DFT results

hexagonal TaTiSi2 (P-6m2, no. 187), (11-20) slab, 4.4 Å thick film by GGA-PBEsol -> average nearest-neighbor distance 2.554 Å, height difference between the highest and lowest nuclei in the film 2.582 Å, shortest nearest-neighbor distance 2.516 Å
orthorhombic GaTeCl (Pnnm, no. 58), two-dimensional (2D) nanosheet, 3-layer stack by PBE+D3(BJ) -> cleaving energy 0.3 J/m²
orthorhombic ordered Hf0.75Ti0.25O2 (Immm, no. 71) by HSE -> theoretical bandgap energy 4.3 eV
rhombohedral BiNbLi2O6 (R-3, no. 148), (11-20) slab, 7.8 Å thick film by GGA-PBEsol -> E_vac − E_VBM 7.0 eV
monoclinic PdCoSi2 (P21, no. 4), (0 0 1) slab, 13.8 Å thick film by GGA-PBE -> work function φ 4.8 eV
trigonal CdZn2Mg3S3Se3 (P31m, no. 157) by PBE+D3(BJ) -> E_f -1.0 eV/atom
tetragonal AlTh2H4 (I4/mcm, no. 140), point defect V(H) (q = 0), 42-atom host supercell by r²SCAN -> largest displacement of a host atom 0.167 Å
MoSSe (P-6m2), V substituting for Mo (next to 6 S), 1 in 8 by r2SCAN+D3(BJ) -> energy of substitution -0.1 eV
AlCu (P4/mmm) by GGA-PBEsol -> calculated density 5.779 g/cm³, average nearest-neighbor distance 2.573 Å, average nearest-neighbor distance around Al (CN = 12) 2.667 Å, average nearest-neighbor distance around Cu (CN = 12) 2.667 Å; vs experiment: AlCu (η, C2/m): density = 5.31 g/cm³
TiCrP (P-62m), Nb substituting for Cr, 1 in 9 by rSCAN -> electronic density of states near the Fermi level (within about 0.4 eV) 0.651 states/eV per atom
GeSSe (P3m1), Ta substituting for Ge, 1 in 9 by GGA-PBE (remark: doubtful: it includes the strain energy of another functional's geometry) -> energy of substitution -2.4 eV
antifluorite potassium hexabromoosmate(IV), point defect Se(Br), on 1 of 24 sublattice sites by GGA-PBEsol -> spin polarization P close to the Fermi level -46.71 %, M_tot per cell 4.99 Bohr magnetons, largest local magnetic moment (spin contribution) 1.267 Bohr magnetons
Sb2OTe2 (C2/m), sheet, 1 layer by HSEsol -> CBM depth below vacuum 3.7 eV
indium monosulfide, point defect Sb(S) in a sheet, 12.5% Sb doping by HSE (remark: doubtful: the step to a band edge, which was taken from another method's bands, may not hold here) -> E_vac − E_VBM 6.3 eV
Ba2OS (R-3m) by PET-OMat-S+D3(BJ) (machine-learned potential) -> atomic volume 27 Å3/atom
half-Heusler PtMnSb by GGA-PBEsol (remark: doubtful: it includes the strain energy of another functional's geometry) -> E_f -0.2 eV/atom
trigonal selenium (P3121, no. 152), point defect P(Se), doped at 1 in 27, biaxially strained by -0.8% in the (0001) plane by r²SCAN (remark: doubtful: it includes the strain energy of another functional's geometry) -> energy of substitution 0.6 eV
rhombohedral Ti3WC4 (R-3m, no. 166), (11-20) slab, 4.6 Å thick film by GGA-PBEsol -> average nearest-neighbor distance 2.083 Å, height difference between the highest and lowest nuclei in the film 3.157 Å, shortest nearest-neighbor distance 2.031 Å
hcp iridium (P63/mmc, no. 194), (0001) slab, 6.7 Å thick film by r²SCAN -> theoretical bandgap energy 0.0 eV; vs experiment: bulk Ir (fcc, Fm-3m): band gap = 0 eV (a metal, no gap)
cubic InAgRbCsCl6 (F-43m, no. 216) by revPBE -> theoretical bandgap energy 1.2 eV
Mo2S3Se (Pmn21), As substituting for S (site 3 of 3), 1 in 12 by PBE+D3(BJ) -> unit cell dimension a 3.198 Å, lattice parameter b 12.09 Å, unit-cell edge length c 5.532 Å, mean distance between the dopant and its 3 nearest neighbours 2.534 Å, change in cell volume per atom -0.593 %
hexagonal SnLiSr (P63/mmc, no. 194), point defect In(Sn), 8.33% In doping by RPBE -> electronic density of states near the Fermi level (within about 0.4 eV) 0.240 states/eV per atom
C15 yttrium dialuminide, point defect V(Al) (q = 0), 24-atom host supercell by GGA-PBE (remark: doubtful) -> electronic density of states near the Fermi level (within about 0.4 eV) 0.618 states/eV per atom
orthorhombic ordered PbZr0.5Ti0.5O3 (Amm2, no. 38) by GGA-PBE -> lowest Γ-point phonon frequency excluding acoustic modes (imaginary reported as negative) 44.60 cm^-1
C14 Laves phase Re2Y, (10-10) slab, 9.4 Å thick film by AM05 -> work function φ 2.5 eV
triclinic ordered Hf1.5Zr1.5CN (P1, no. 1), point defect Se(N) (next to 4 Hf and 2 Zr), on 1 of 6 sublattice sites by PET-OMat-S (machine-learned potential) -> energy of substitution 3.2 eV
RbK5Cl6 (C2/m), (010) surface, 20.0 Å film by GGA-PBEsol -> average nearest-neighbor distance 3.080 Å, height difference between the highest and lowest nuclei in the film 17.84 Å, shortest nearest-neighbor distance 3.039 Å
manganese phosphorus triselenide, two-dimensional (2D) nanosheet by GGA-PBE (remark: not the ground state) -> unit cell dimension a 6.401 Å, average nearest-neighbor distance 2.323 Å, distance between the outermost atomic planes 3.411 Å, average nearest-neighbor distance around P (CN = 4) 2.226 Å
trigonal InSc2N3 (P-3m1, no. 164) by r²SCAN -> theoretical Eg^dir 2.529 eV
cinnabar cadmium telluride (P3121, no. 152), (10-10) slab, 9.1 Å thick film by PBE+D3 -> CBM depth below vacuum 4.2 eV; vs experiment: CdTe (F-43m): electron affinity = 4.28 eV
rhombohedral ordered In0.2Ga0.8P (R3m, no. 160), (11-20) slab, 7.8 Å thick film by LAK (remark: doubtful: it includes the strain energy of another functional's geometry) -> surface energy γ 0.8 J/m²
orthorhombic Sn2AuCu5 (Amm2, no. 38), point defect V(Au) (q = 0), 32-atom supercell, referenced to the pure elements by PET-OMAD-S (machine-learned potential) -> E_form 0.4 eV